DFT results

At the r2SCAN+rVV10 level, CuRb2Se2Te2V (space group C2/c, No. 15) shows a bulk elastic modulus of 20 GPa. At the r²SCAN level, a (103)-oriented surface of Bi2NiTl (space group Pnma, No. 62) (spin-restricted) shows a vacuum work function of 3.8 eV. According to r²SCAN, CoMn7 (space group Im-3m, No. 229) has a volume of 14 Å³/atom. At the HSE06 level, WSeS (space group Pc) shows a computed electronic band gap of 1.5 eV. Experimentally, WSeS (P3m1) has an optical gap of 1.84 eV (film, 1 layer, photoluminescence band centre). According to r²SCAN, the (10-10) surface of HfV2O7 (space group P63/mmc) has an adsorption energy of H2O at a cation site of -1.67 eV, an adsorption energy of NH3 at a cation site of -1.73 eV and a ΔΔE_ads(H2O − NH3) at a metal/metalloid ion site of 0.06 eV. According to PBEsol, Y17Zr20N40 (space group R-3m) has a G of 106 GPa and a Young's modulus of 265 GPa. At the r²SCAN level, FeMnNiSi (space group F-43m, No. 216) shows a bulk elastic modulus of 218 GPa. At the r2SCAN+rVV10 level, Ba5Zn3O (space group P4/nmm) shows a D_calc of 5.13 g/cm³, a decomposition energy ΔE_d (compound minus competing phases) of 43 meV atom⁻¹, an atomisation energy per atom of 2.83 eV atom⁻¹ and a DOS at E_F of 0.62 per eV per atom.